At the optB88-vdW level, WMoS$_2$Se$_2$ (space group P3m1) (under biaxial strain of -3.6% in the (0001) plane, other dimensions fixed) shows a computed bandgap energy of 0.22 eV. In the lab, WMoS2Se2 (alloy, P63/mmc) shows an optical gap of 1.74 eV (nanostructure, UV-Vis absorbance).

According to SevenNet-0+D3(BJ) (machine-learned potential), paraelectric LN (space group R$\bar{3}$c) has a ΔE$_f$ of -2.52 eV per atom. Measurements on LiNbO3 (hexagonal, R3c) find a formation enthalpy of -2.8299 eV/atom (298 K).

According to HSE06, B20 cobalt monosilicide (space group P2$_1$3) (-4.5% [110] uniaxial strain, lateral dimensions fixed) has a computed bandgap energy of 0.00 eV.

At the PBEsol level, ScNiO$_3$ (space group R3) (remark: doubtful: the cells may be in different spin or electronic states, so their differences needn't come from the stated change) shows a net magnetic moment μ of 0.06 Bohr magnetons per atom.

According to PBEsol, MgScS$_2$I (space group I$\bar{4}$m2) has a volumetric mass density of 3.294 g/cm^3, an average distance from each atom to its closest neighbor of 2.549 Å, a cell parameter a of 4.232 Å, a c-axis lattice parameter of 14.65 Å and a ⟨d⟩ from the S site to its 3 NNs of 2.443 Å.

According to PBEsol, defect chalcopyrite HgAl$_2$Se$_4$ (+1.5% biaxial strain parallel to (110)) has an elastic strain energy of 2.566 meV/atom and a direction-averaged in-plane stress σ$_{ip}$ (positive for tension) of 1.094 GPa.

According to PBE, Ba2HfTe6Zr (space group P-3m1) (under 1 GPa pressure) has a cell parameter a of 7.734 Å, a c-axis lattice parameter of 6.565 Å, a volumetric mass density of 6.396 g/cm^3, an average distance from each atom to its closest neighbor of 3.076 Å, a shortest Ba–neighbor distance in the first coordination shell of 3.863 Å and a largest Ba–ligand distance in the first coordination shell of 3.920 Å.

According to PET-OMAD-S (machine-learned potential), SnWSe5 (space group I4mm) has an average volume per atom of 45.1 Å³/atom.

According to PBE, hexagonal lanthanum oxysulfide (space group P$\bar{3}$m1) (+1.5% biaxial strain parallel to (0001)) (remark: without LO-TO splitting) has a top zone-centre optical mode of 402 cm-1.

At the PW91 level, InGa2N3 (space group Cm) (-3% uniaxial strain along [010], other dimensions held) shows an elastic strain energy of 10.21 meV/atom and an applied uniaxial stress (σ > 0 for tension) of -8.404 GPa.

According to PET-OMat-S (machine-learned potential), LaHg$_2$ (space group P6/mmm) (-1% biaxial strain parallel to (0001)) has an elastic strain energy of 1.432 meV/atom and a direction-averaged in-plane stress σ$_{ip}$ (positive for tension) of -0.867 GPa.

According to PBE, Ca$_3$Zr$_2$HfO$_9$ (space group P$\bar{3}$m1) has an electron effective mass of 0.60 m_e.

At the WC level, zincblende indium(III) nitride shows a computed bandgap energy of 0.00 eV. Experiment gives it a band gap of 0.61 eV (zincblende, direct).

According to MACE-MPA-0+D3(BJ) (machine-learned potential), In4TeSe2S (space group R3m) has a ΔE$_f$ of -0.45 eV per atom.

According to PET-OMAD-S (machine-learned potential), Ga$_5$AlN$_6$ (space group P3m1) has a ΔE$_f$ of -0.76 eV per atom.

According to SCAN, HfSnS$_4$ (space group P2/m) (remark: doubtful: it includes the strain energy of another functional's geometry) has a ΔE$_f$ of -1.06 eV per atom.

According to HSEsol, HfZr2GeSe8 (space group Pmm2) has a computed bandgap energy of 0.00 eV.

According to rev-vdW-DF2, MnCl$_2$ (manganese dichloride) (space group C2/m) has an average volume per atom of 22.2 Å³/atom.

At the r2SCAN level, Mg2Cd2ZnHgTe6 (space group P1) shows a volumetric mass density of 5.375 g/cm^3, an average distance from each atom to its closest neighbor of 2.750 Å, a cell parameter a of 9.134 Å, a lattice constant b of 9.145 Å and a c-axis lattice parameter of 10.18 Å.

According to PBE, YAl2 (space group Fd-3m) has an average volume per atom of 20.3 Å³/atom.

According to LDA, Ni$_5$CuSn$_6$ (space group P$\bar{3}$m1) has an average volume per atom of 16.5 Å³/atom.

According to PBE, NiHfTa2O8 (space group P2) has an average volume per atom of 11.7 Å³/atom.

According to HSE06@PBE, Ba3ZrHf2O9 (space group P4/mmm) (+1% biaxial strain in the (001) plane) has a computed bandgap energy of 5.13 eV.

At the WC level, CoFe (space group Cmmm) (uniaxially strained by +4.5% along [100]) shows a computed bandgap energy of 0.00 eV. In experiments on unstrained CoFe (phase not stated), the band gap is 0 eV (metallic, no gap).

At the r2SCAN+rVV10 level, MoRu$_2$Al (space group Fm$\bar{3}$m) (at p = 3 GPa) shows a N(E) within ~0.2 eV of E$_F$ of 0.880 states/eV per atom and an average band velocity magnitude at E$_F$ of 2.567 10⁵ m/s.

According to PBE, ordered GaP$_{0.25}$Sb$_{0.75}$ (space group Amm2) (lattice fixed to that of Ga$_4$AsSb$_3$) has a computed bandgap energy of 0.00 eV.

At the BLYP level, OsPBi (space group Pmn2$_1$) (remark: doubtful) shows a N(E) within ~0.2 eV of E$_F$ of 0.150 states/eV per atom.

At the PBE level, cubic perovskite lanthanum aluminum oxide (+3% [001] uniaxial strain, lateral dimensions fixed) shows a computed smallest direct gap of 3.375 eV. As measured, unstrained LaAlO3 (perovskite, R-3c) has a band gap of 5.6 eV.

At the PBEsol level, Nb$_2$TiRe (space group P2/m) (-1.2% biaxial strain parallel to (001)) shows a cell parameter a of 2.773 Å, a lattice constant b of 4.461 Å, a c-axis lattice parameter of 5.282 Å, a volumetric mass density of 10.88 g/cm^3, an average distance from each atom to its closest neighbor of 2.724 Å and a shortest Ti–neighbor distance in the first coordination shell of 2.730 Å.

According to r2SCAN, MnCoAlSi (space group F-43m) (+1.5% uniaxial strain along [111]) (remark: doubtful) has a N(E) within ~0.2 eV of E$_F$ of 0.620 states/eV per atom.

At the SevenNet-l3i5 (machine-learned potential) level, HgSO4 (space group F-43m) shows a ΔE$_f$ of -0.85 eV per atom. Experimentally, HgSO4 (orthorhombic, Pmn21) has a formation enthalpy of -704.2 kJ/mol (298 K).

According to PET-MAD-S 1.6+D3(BJ) (machine-learned potential), ordered ZnS$_{0.875}$Se$_{0.125}$ (space group Pm) (uniaxially strained by -1.5% along [010]) has an average volume per atom of 19.6 Å³/atom.